Formula; Symmetry; Case; expt.; Method; Remark; Result
YZr₂Ni₃Al₃; Amm2; -; -; DFT (LDA); -; density of electronic states g(E) within roughly 0.4 eV on either side of the Fermi level 0.590 states/eV per atom
wurtzite zinc(II) selenide; P6₃mc; -; ZnSe (zincblende, F-43m): bulk modulus = 62 GPa (ultrasonic); PET-MAD-S 1.6 (machine-learned potential); -; bulk modulus 60 GPa
molybdenum(IV) sulfide; -; ultrathin sheet, +0.75% uniaxial strain along a shortest lattice vector; -; DFT-HSE06; doubtful: it includes the strain energy of another functional's geometry; strain energy E_s 0.065 meV per atom
Na6MnCl8; Fm-3m; -; a = 11.227 Å (diffraction); DFT-PBE; -; "a-axis lattice constant 11.30 Å; density ρ 2.192 g/cm3; average nearest-neighbour interatomic distance 2.706 Å"
Sr₂HfTiO₆; Amm2; -; -; MACE-MPA-0 (machine-learned potential); -; volume 13.4 A^3/atom
VMo₃Ge₄Si₄; Imm2; +2.4% biaxial strain in the (001) plane; -; DFT-PBE; -; "density of electronic states g(E) within roughly 0.4 eV on either side of the Fermi level 0.309 states/eV per atom; strain energy E_s 18.68 meV per atom; average in-plane stress (tensile positive) 8.396 GPa"
Mg₂AsCl; R3m; -; -; DFT-HSE06; -; calculated band gap 0.64 eV
In₂GaAlO₆; R3; +3% biaxial strain in the (10-10) plane; -; DFT-PBEsol; -; volume 11.3 A^3/atom
TiMoN₂; P6̄m2; at 9 GPa; -; DFT-r2SCAN; -; "density of electronic states g(E) within roughly 0.2 eV on either side of the Fermi level 0.279 states/eV per atom; average electron speed at the Fermi level 2.233 10⁵ m/s"
Mo₂SeTe₃; -; ultrathin sheet; -; DFT (LDA); doubtful; E_vac − E_VBM 5.37 eV
Y₂ScTaO₇; Cmmm; on the lattice of La2ScTaO7; -; DFT-PBE; doubtful; m_e* 2.65 m₀
Ti₂VMoSi₈; C222; +4.5% shear strain between [100] and [001]; -; DFT-PBEsol; -; density of electronic states g(E) within roughly 0.4 eV on either side of the Fermi level 0.380 states/eV per atom
α-sodium metaaluminate; -; +1.2% biaxial strain in the (0001) plane; -; DFT-PBE; -; calculated band gap 4.50 eV
SnCuPF; P4/mmm; -; -; PET-MAD-S 1.6 (machine-learned potential); -; "Hill-averaged shear modulus G_H 35.16 GPa; Hill-averaged Young's modulus 90.82 GPa; elastic constant C11 96.98 GPa; elastic constant C12 38.81 GPa; elastic constant C13 34.10 GPa; elastic constant C33 320.1 GPa"
Mo₃ReS₈; P6̄m2; -1.5% biaxial strain in the (0001) plane; -; PBE+D3(BJ); -; volume 16.8 A^3/atom
HfSnS₂Se₂; -; ultrathin sheet, on the lattice of HfTiS2Se2; -; revPBE; -; density of electronic states g(E) within roughly 0.2 eV on either side of the Fermi level 0.170 states/eV per atom
B20 ruthenium monosilicide; -; +3% uniaxial strain along [111], other dimensions held; -; DFT-PBE; without LO-TO splitting; maximum zone-center phonon frequency (no LO-TO splitting) 426 cm-1
NaMgBO₃; C2/c; -; -; DFT-PBEsol; -; "lowest ω_opt(Γ) (< 0 if imaginary) 68.47 cm-1; ⟨ε_∞⟩ 2.745; isotropically averaged refractive index n(λ → ∞) 1.657"
Ba2MnMoSe6; I4/m; -; -; PET-OMat-S (machine-learned potential); not the ground state; "elastic constant C44 7.53 GPa; Poisson's ratio (Hill) 0.332; longitudinal sound velocity v_l (polycrystalline) 3.425 km/s; transverse elastic wave velocity in the polycrystal 1.717 km/s; elastic-constant Debye temperature T_D 192.5 K"
HfTi4N5; R-3m; -0.75% uniaxial strain along [11-20]; -; r²SCAN+D3(BJ); -; density of electronic states g(E) within roughly 0.2 eV on either side of the Fermi level 0.406 states/eV per atom
PbSiAs₂; R3m; +0.75% biaxial strain in the (0001) plane; -; PBE+D3(BJ); -; lowest ω_opt(Γ) (< 0 if imaginary) 40.27 cm-1
cubic perovskite lead metastannate; Pm3̄m; -; -; PET-OMAD-S (machine-learned potential); without LO-TO splitting; maximum zone-center phonon frequency (no LO-TO splitting) 666 cm-1
HfTaC; P3m1; -; -; SevenNet-l3i5 (machine-learned potential); without LO-TO splitting; maximum zone-center phonon frequency (no LO-TO splitting) 557 cm-1
NiAs-type chromium(II) telluride; P6₃/mmc; +2% uniaxial strain along [11-20]; unstrained CrTe (NiAs type, P63/mmc): ordered moment = 2.45 μB (for Cr); optB88-vdW; -; "density of electronic states g(E) within roughly 0.2 eV on either side of the Fermi level 0.506 states/eV per atom; average electron speed at the Fermi level 3.676 10⁵ m/s; spin polarization near the Fermi level 52.29 %; largest atomic spin magnetic moment 3.674 Bohr magnetons"